Computed values

Compound, Symmetry, Case, Method, Remark, Result, lab value
InGa₂N₃, Cm, (001) in-plane biaxial strain of +1.5%, GGA-PBEsol, -, harmonic mean of the directional hole effective masses 0.266 m₀; strain energy per atom 5.713 meV/atom; average in-plane stress (tensile positive) 4.826 GPa, -
W₃Mo₃Co₇, R3m, -, GGA-PBEsol, -, volume 12 Å³ per atom, -
Ga3Al2InN3P3, P31m, -1.5% biaxial strain in the (11-20) plane, GGA-PBE, -, strain energy per atom 5.542 meV/atom; average in-plane stress (tensile positive) -3.431 GPa, -
hexagonal-diamond Ge, P63/mmc, +1.5% shear strain between [1-100] and [0001], GGA-PBE, -, strain energy per atom 0.606 meV/atom; shear stress 0.529 GPa, -
ordered AlP₀.₅As₀.₅, P4̄m2, uniaxial strain ∥ [110]: +1%, GGA-PBEsol, doubtful, static relative permittivity 11, -
RuPdNi₂Ge₄, Pm, (001) in-plane biaxial strain of +1%, MACE-MPA-0 (machine-learned potential), -, volume 15 Å³ per atom, -
HfNbVSi₆, P2, -, SevenNet-l3i5 (machine-learned potential), -, ΔHf -0.5 eV/atom, -
Ga₂B₃P₅, Imm2, -, GGA-PBEsol, doubtful: the gap is so narrow that the bands may be inverted, conduction-band effective mass 0.32 m₀, -
PtCuSn₂, Pnnm, -, optB86b-vdW, -, DOS within ~0.2 eV of EF 0.387 states/eV per atom, -
ordered Ba₀.₂Sr₀.₈VO₃, P4/mmm, -, PBE+U, -, cell parameter a 3.919 Å; unit-cell edge length c 19.73 Å, -
ordered Sn₀.₅Ge₀.₅Se, R3̄m, uniaxial strain ∥ [112̄0]: +2.4%, PET-OMat-S (machine-learned potential), -, volume 25 Å³ per atom, -
BiTaTe₄, P6̄m2, -, PBE+D3(BJ), -, volume 28 Å³ per atom, -
ordered CrW₀.₅Mo₀.₅N₂, Cm, (100) in-plane biaxial strain of -2.4%, GGA-PBE, -, volume 9 Å³ per atom, -
WMoIrAg, Pmm2, "uniaxial strain ∥ [100]: +1.6%, transverse dimensions constant", DFT-LDA, -, "DOS within ~0.2 eV of EF 0.688 states/eV per atom; average vF 3.912 10⁵ m/s; uniaxial stress (+ tensile, − compressive) 7.838 GPa", -
La₃Co₅ZrO₁₄, P1, -, r2SCAN meta-GGA, -, net magnetization 0.2 μ_B/atom, -
HCl, Cmc21, -, HSE06@PBE, -, calculated energy band gap 7.2 eV, -
ordered Cd₀.₇₅Zn₀.₂₅Te₀.₅Se₀.₅, Cmm2, uniaxial strain ∥ [010]: +0.75%, DFT-LDA, -, conduction-band effective mass 0.05 m₀, -
Ni₂PbSn₂O₈, R3̄m, -, PBE+U, -, cell parameter a 5.998 Å; unit-cell edge length c 16.92 Å, -
cadmoselite (cadmium selenide), -, uniaxial strain ∥ [0001]: +0.5%, GGA-PBE, -, volume 30 Å³ per atom, unstrained CdSe (P63mc): volume 28.05 Å³/atom (diffraction)
LaYAl₂O₆, R32, -, GGA-PBEsol, doubtful, harmonic mean of the directional hole effective masses 0.954 m₀, -
Ag4Cu3In3, Amm2, -, PET-OMat-S (machine-learned potential), without LO-TO splitting, highest Γ-point phonon frequency 174 cm^-1, -
CaF2, Fm-3m, -2% biaxial strain in the (001) plane, GGA-PBEsol, -, ρ 3.338 g/cm^3; mean nearest-neighbour distance 2.328 Å; shortest F–neighbor distance in the first coordination shell 2.328 Å; maximum first-shell F–neighbour separation r_max 2.328 Å; strain along the (001) plane normal 1.226 %, "unstrained CaF2 (cubic, Fm-3m): density 3.18 g/cm³ (293 K)"
BaGd, Pm3̄m, -, DFT-LDA, -, cell parameter a 4.259 Å; ρ 6.333 g/cm^3; mean nearest-neighbour distance 3.688 Å; shortest Gd–neighbor distance in the first coordination shell 3.688 Å; maximum first-shell Gd–neighbour separation r_max 3.688 Å, -
Tl3IrF6, Fm-3m, -, GGA-PBE, -, ΔHf -1.6 eV/atom, -